DFT results

1. Sc-Hf-Ru-Ni compound ScHfRuNi (F-43m): LDA density of states within about 0.2 eV of the Fermi level 0.653 states/eV per atom, mean Fermi velocity 4.669 10⁵ m/s
2. Ta-Cr compound Ta<sub>5</sub>Cr (P4/mmm): HSE06 formation energy 0.16 eV/atom
3. Co-Pt-Pd compound CoPt<sub>2</sub>Pd (P4/mmm): r2SCAN-L net magnetic moment 0.74 μB/atom
4. scandium niobium oxide ScNbO<sub>4</sub> (F-43m), on the lattice of AlNbO4: DD-r2SCANH theoretical band gap 8.88 eV; vs experiment: unstrained ScNbO4 (monoclinic wolframite-type, P2/c): band gap = 4.8 eV (powder, UV-vis diffuse reflectance)
5. Ta-Rh compound Ta<sub>5</sub>Rh (C2/m): PBEsol theoretical band gap 0.00 eV
6. Y<sub>2</sub>S<sub>2</sub>Te (P-3m1): r2SCAN density 4.607 g/cm³, mean distance to the nearest neighbour 2.813 Å, lattice constant a 4.479 Å, lattice constant c 7.668 Å, mean distance from the Y site to its 4 nearest neighbours 2.719 Å
7. MgGeSe<sub>3</sub> (R-3): PBEsol volume 22.2 Å³/atom
8. titanium tantalum niobium carbide Ti<sub>2</sub>TaNbC<sub>4</sub> (Pmm2): PBEsol density of states within about 0.2 eV of the Fermi level 0.299 states/eV per atom, shear modulus (Hill average) 220.1 GPa, Young's modulus (Hill average) 530.3 GPa, Poisson's ratio (Hill average) 0.205, longitudinal speed of sound in a polycrystal 8.459 km/s, transverse speed of sound in a polycrystal 5.154 km/s
9. In<sub>4</sub>Al<sub>2</sub>NSb<sub>2</sub>As<sub>3</sub> (Pm): r2SCAN volume 26.1 Å³/atom
10. BaMgAsH (P3m1): r2SCAN density 4.391 g/cm³, mean distance to the nearest neighbour 2.277 Å, lattice constant a 4.501 Å, lattice constant c 5.121 Å, mean distance from the As site to its 3 nearest neighbours 2.632 Å
11. TaPd (P4/nmm): PET-OMat-S (machine-learned potential) volume 16.7 Å³/atom
12. HgCd2Sn2Te5 (Imm2): HSE06 formation energy -0.28 eV/atom
13. CaZnGa3 (I-4m2): PET-MAD-S 1.6 (machine-learned potential) elastic constant C44 24.31 GPa, Poisson's ratio (Hill average) 0.278, longitudinal speed of sound in a polycrystal 4.286 km/s, transverse speed of sound in a polycrystal 2.378 km/s, elastic Debye temperature 294.8 K
14. Y-Rh-Sn compound YRh<sub>3</sub>Sn<sub>2</sub> (P6mm): PBEsol elastic constant C33 263.5 GPa, elastic constant C44 62.12 GPa, Drude plasma energy (mean over directions) 4.410 eV, Drude plasma energy (in the basal plane) 2.969 eV, Drude plasma energy (along c) 6.380 eV, resistivity times mean free path, ρλ (mean over directions) 19.69 10⁻¹⁶ Ω m²
15. InBPSb (R3m), -0.5% uniaxial strain along [0001]: r2SCAN energy relative to the unstrained cell 0.319 meV/atom, uniaxial stress, positive in tension -0.884 GPa
16. tin arsenide Sn<sub>3</sub>As<sub>4</sub> (P-43m): mBEEF volume 28.5 Å³/atom
17. CoBiS (Pmn21): mBEEF volume 18.0 Å³/atom
18. Ta-Nb-Ni compound TaNbNi (Ima2): HSE06 volume 15.4 Å³/atom
19. W2IrCo (Pmmm): r2SCAN volume 14.0 Å³/atom
20. rhodium germanide RhGe<sub>2</sub> (I4/mcm): PBEsol lowest optical phonon at the zone centre (negative if imaginary) 99.12 cm⁻¹
21. lithium aluminum gallium selenide Li<sub>2</sub>AlGaSe<sub>4</sub> (I-4): r2SCAN lowest optical phonon at the zone centre (negative if imaginary) 78.94 cm⁻¹, mean electronic relative permittivity 4.936, long-wavelength refractive index (mean over directions) 2.222, birefringence (extraordinary less ordinary index) 0.062
22. TlLa₂MgN (P4/mmm, No. 123): HSE06 volume 23.9 Å³/atom
23. ZrVNb2N4 (Pmm2): vdW-DF3-opt1 (remark: doubtful: it includes the strain energy of another functional's geometry) formation energy -1.45 eV/atom
24. tin niobium oxide Sn<sub>2</sub>Nb<sub>2</sub>O<sub>7</sub> (C2/m): r2SCAN volume 14.3 Å³/atom